NaCl-type tin(II) sulfide by PET-OMat-S (machine-learned potential) -> volume 25 A^3/atom [expt.: volume = 24.39 Å³/atom (diffraction)]
Al₅InP₆ (P31m) by PET-OMAD-S (machine-learned potential) -> volume 21 A^3/atom
Hf2ReZn (Fm-3m) by PET-OMAD-S (machine-learned potential) -> volume 17 A^3/atom
CuSe (copper monoselenide) (F4̄3m) by DFT-r2SCAN -> volume 20 A^3/atom [expt.: CuSe (P63/mmc): volume = 19.31 Å³/atom (diffraction)]
H₄MnO₂BrCl (Cm) by DFT-r2SCAN (remark: not the ground state) -> volume 14 A^3/atom
Li₂Ga₂AlGe (P1) by PET-OMat-S (machine-learned potential) -> volume 18 A^3/atom
TlIn₃S₄ (I4̄2m) by vdW-DF -> volume 29 A^3/atom
ordered CdSnAs₀.₅P₁.₅ (C2) by DFT (LDA) -> volume 25 A^3/atom
RbAgHfTe₃ (P2₁/m) by DFT-PBEsol -> volume 31 A^3/atom [expt.: volume = 31.51 Å³/atom (diffraction)]
Ag₄SO (P4̄3m) by DFT (LDA) -> volume 20 A^3/atom
monoclinic silver(I) carbonate by PET-OMat-S+D3(BJ) (machine-learned potential) -> volume 13 A^3/atom [expt.: volume = 12.57 Å³/atom (diffraction)]
Ge (germanium) by PET-OMat-S (machine-learned potential) -> volume 24 A^3/atom [expt.: volume = 22.63 Å³/atom (diffraction)]
Ca₂AuN (Cmcm) by PET-OMAD-S (machine-learned potential) -> volume 19 A^3/atom [expt.: volume = 19.89 Å³/atom (diffraction)]
TaNbSe8 (P422) by PET-OMat-S (machine-learned potential) -> volume 23 A^3/atom
Zn₄TiSiO₈ (F4̄3m) by rigid-ion Morse (force field) -> volume 10 A^3/atom
ordered PtGe₀.₅Si₀.₅ (Pmc2₁) by PET-OMAD-S (machine-learned potential) -> volume 16 A^3/atom